First-principles data

Formula; Space group; System; experimental value; Method; Remark; Result
InBSb2; P3m1; -; -; MS2; doubtful: it includes the strain energy of another functional's geometry; ΔEf 0.4 eV per atom
Fe2Co4InAl; R-3m; -; -; DFT-PBEsol; -; highest spin moment of any atom 2.737 Bohr magnetons
monoclinic InGa2N3 (indium gallium nitride); Cm; -1% strain applied along the [010] axis; -; PW91; -; calculated E_gap 0.5 eV
BiInSe3 (bismuth indium selenide); -; nanosheet; -; DFT-PBEsol; doubtful; VBM depth below vacuum 5.7 eV
Cr4S3OBr4; -; nanosheet, biaxial in-plane strain ε = +1%; -; HSE03; doubtful: the step to a band edge, which was taken from another method's bands, may not hold here; VBM depth below vacuum 6.9 eV
monoclinic Cr3Se4; C2/m; -; -; MS2; -; mean atomic volume 20 Å^3/atom
Bi3Te2S; P-3m1; -; -; PBE+D3(BJ); -; "Hill-averaged shear modulus GH 22.29 GPa; isotropic Young's modulus in the Voigt–Reuss–Hill (VRH) scheme 56.23 GPa; second-order elastic constant C11 79.56 GPa; second-order elastic constant C12 24.30 GPa; second-order elastic constant C13 27.83 GPa; second-order elastic constant C33 45.63 GPa"
cubic CoAl intermetallic; P213; (111) biaxial strain, ε = +3.6%; -; DFT-PBEsol; -; mean atomic volume 12 Å^3/atom
monoclinic Mn2Ge2Se2TeS; Pm; -; -; optB88-vdW; "not the ground state; doubtful"; "electronic DOS in a window of about ±0.2 eV centered on the Fermi energy 0.129 states/eV per atom; spin polarization near EF -44.25 %"
CdSeMoO6; -; nanosheet; -; DFT (LDA); -; VBM depth below vacuum 8.7 eV
trigonal Sn3ZrS4Se4; P-3m1; -; -; PET-OMAD-S+D3(BJ) (machine-learned potential); -; mean atomic volume 22 Å^3/atom
monoclinic Ta2Nb3TiC6 (tantalum niobium titanium carbide); Pm; -1.2% strain applied along the [010] axis; -; DFT-PBEsol; -; mean atomic volume 11 Å^3/atom
tetragonal KAlTe2 (potassium aluminum telluride); I4/mcm; (001) biaxial strain, ε = +2%; -; MACE-MPA-0 (machine-learned potential); -; "strain energy per atom 2.635 meV per atom; average in-plane stress (tensile positive) 0.604 GPa"
orthorhombic Hf2ZrTiO8 (hafnium zirconium titanium oxide); Pmm2; (001) biaxial strain, ε = -2%; -; MACE-MPA-0 (machine-learned potential); -; mean atomic volume 20 Å^3/atom
cubic Pb2ZrRuO6 (lead zirconium ruthenium oxide); Fm-3m; fixed Ba2ZrRuO6 cell; -; DFT-PBEsol; -; "average nearest-neighbor distance 2.171 Å; avg. NN distance at the Pb site (12 neighbors) 2.879 Å"
half-Heusler HfPtGe; -; -; -; GLLB-SC; -; calculated E_gap 1.5 eV
rhombohedral HfTaC2 (hafnium tantalum carbide); R-3m; -; -; DFT-PBEsol; -; mean atomic volume 12 Å^3/atom
hexagonal K5AgTe3 (potassium silver telluride); P-62m; -; -; SevenNet-l3i5 (machine-learned potential); -; lowest optical phonon frequency at Γ (imaginary shown as negative) 32.63 cm-1
rhombohedral K4Cl3Br; R-3m; (0001) biaxial strain, ε = +3%; -; DFT-PBEsol; -; εs 6
TiN (titanium nitride); -; -0.5% strain applied along the [001] axis; unstrained TiN (Fm-3m): volume = 9.51 Å³/atom (diffraction); GFN1-xTB (tight binding); -; mean atomic volume 9 Å^3/atom
monoclinic Mo3CrN4 (molybdenum chromium nitride); C2/m; +0.5% strain applied along the [0001] axis; -; PET-OMat-S (machine-learned potential); -; mean atomic volume 10 Å^3/atom
orthorhombic CoFe2Ni intermetallic; Cmmm; -; -; PET-OMat-S (machine-learned potential); -; lowest optical phonon frequency at Γ (imaginary shown as negative) 106.9 cm-1
GdInPb; P63/mmc; on the lattice of GdAgPb; -; DFT-PBE; doubtful; "electronic DOS in a window of about ±0.2 eV centered on the Fermi energy 0.934 states/eV per atom; spin polarization near EF -40.76 %"
Al2B3N4As; Cm; at 4.5 GPa; -; DFT (LDA); -; mean atomic volume 10 Å^3/atom